Simulation summary

When YTe (Fm-3m) is measured, the volume is 28.30 Å³/atom (diffraction).
Q: What does PBEsol give for rock-salt YTe?
A: The volume is 28 Å³ per atom.

Q: What does GLLB-SC give for HgZnS2 in Cm, no. 8 ((001)-plane biaxial strain: +1.6%)?
A: The m_e* is 0.12 mₑ.

Q: What does LDA give for Ga2TeSe in R3m, no. 160 ((0001) plane strained biaxially by -3.6%, remaining dimensions unchanged) (remark: without LO-TO splitting)?
A: The ω_max(Γ) is 312 cm^-1.

Q: What does CHGNet 0.3.0 (machine-learned potential) give for MgCdZn4O6 in R3, no. 146?
A: The Voigt–Reuss–Hill shear modulus is 27.41 GPa, the modulus of elasticity (Hill average) is 75.95 GPa, the elastic constant C11 is 151.6 GPa, the elastic constant C12 is 100.5 GPa, the elastic constant C13 is 85.65 GPa and the elastic constant C33 is 149.3 GPa.

Q: What does PBEsol give for RbAgI2 in P-3m1, no. 164 (constrained to the RbAgBr2 lattice)?
A: The average distance from each atom to its closest neighbor is 3.011 Å and the mean I-site bond distance (CN = 3) is 2.906 Å.

Task: estimate the PET-OMat-S (machine-learned potential) result for Mn5FeGe2 in Amm2 (+4.5% shear strain between [100] and [010]).
Answer: E(ε) − E(0) 2.247 meV per atom and σ_shear 1.344 GPa

Q: What does PET-OMat-S (machine-learned potential) give for NiO in R-3m, no. 166 (-1% uniaxial strain parallel to [11-20])?
A: The E(ε) − E(0) is 0.677 meV per atom and the uniaxial normal stress (compression negative) is -2.265 GPa.

Q: What does PBEsol give for cubic CsCaBr3?
A: The bulk modulus is 22 GPa.

Task: estimate the PBEsol result for Hf2ZrTiO8 in P-42m, no. 111 (-0.75% uniaxial strain parallel to [100]).
Answer: E(ε) − E(0) 0.689 meV per atom and uniaxial normal stress (compression negative) -2.540 GPa

Q: What does PBE give for V2HfTa2C5 in Immm, no. 71 ((010)-plane biaxial strain: +0.8%) (remark: doubtful: the k-mesh, or the interpolation on it, may be too coarse)?
A: The DOS within ~0.2 eV of E_F is 0.379 states/eV per atom.

In experiments on Si3N4 (amorphous), the electron mass is 0.5 m_e (film, approximate value).
Task: estimate the PBE result for β-Si3N4 ((10-10)-plane biaxial strain: +1%).
Answer: m_e* 0.49 mₑ

Task: estimate the LDA result for Sc2Ge2Te5 in P-3m1, no. 164.
Answer: m_e* 0.44 mₑ

Q: What does PET-OMat-S (machine-learned potential) give for NbAl5 in P6322, no. 182?
A: The E_form is -0.2 eV atom⁻¹.

In experiments on unstrained ZrSiO4 (I41/amd), the band gap is 7.1 eV (estimate from synchrotron-excited luminescence spectra).
Q: What does PBEsol give for ZrSiO4 in P-4m2, no. 115 (constrained to the ZrTiO4 lattice)?
A: The calculated band gap is 1.0 eV.

Task: estimate the optB88-vdW result for TiSSe in P3m1 (on the lattice of HfSSe) (remark: without LO-TO splitting).
Answer: ω_max(Γ) 291 cm^-1

Task: estimate the vdW-DF-cx result for TaNb4CrN6 in P3m1, no. 156 (uniaxially strained by +1.6% along [11-20], zero transverse strain).
Answer: DOS within ~0.4 eV of E_F 0.305 states/eV per atom, E(ε) − E(0) 4.922 meV per atom and uniaxial normal stress (compression negative) 9.329 GPa

Task: estimate the PET-OMat-S (machine-learned potential) result for LiSc2Ga2 in P4/mbm (-2.4% biaxial strain in the (100) plane).
Answer: volume 19 Å³ per atom

Q: What does PBEsol+U give for KRbMn2O3 in R-3m, no. 166 (at p = 3 GPa)?
A: The total magnetic moment per atom is 1.4 μ_B/atom.

Q: What does PET-OMat-S (machine-learned potential) give for Sc5In3N8 in Pmm2, no. 25 (uniaxially strained by +2.4% along [010], zero transverse strain)?
A: The E(ε) − E(0) is 5.833 meV per atom and the uniaxial normal stress (compression negative) is 6.148 GPa.

Experimentally, Mg2GeO4 (spinel, Fd-3m) has an optical gap of 5.1 eV (film, spectroscopic ellipsometry).
Task: estimate the PBE result for Mg2GeO4 in P-3m1, no. 164 (-0.8% uniaxial strain parallel to [11-20]).
Answer: calculated smallest direct gap 3.340 eV

Task: estimate the LDA result for Sr2SnZrS2O4 in I4/m, no. 87.
Answer: volume 16 Å³ per atom

Q: What does EAM (force field) give for CoPt2Ni9 in P4/mmm, no. 123 (remark: without LO-TO splitting)?
A: The ω_max(Γ) is 305 cm^-1.

When unstrained Ba2YNbO6 (Fm-3m) is measured, the band gap is 3.8 eV (powder, diffuse reflectance).
Task: estimate the HSE06@PBE result for double perovskite Ba2YNbO6 ((111) plane strained biaxially by +1%, remaining dimensions unchanged).
Answer: calculated smallest direct gap 4.738 eV

Task: estimate the PBEsol result for RbCuAlN2 in P-4m2, no. 115 ((001) plane strained biaxially by +1.5%, remaining dimensions unchanged).
Answer: DOS within ~0.2 eV of E_F 0.607 states/eV per atom, E(ε) − E(0) 3.162 meV per atom and mean in-plane normal stress in the tension-positive convention 1.379 GPa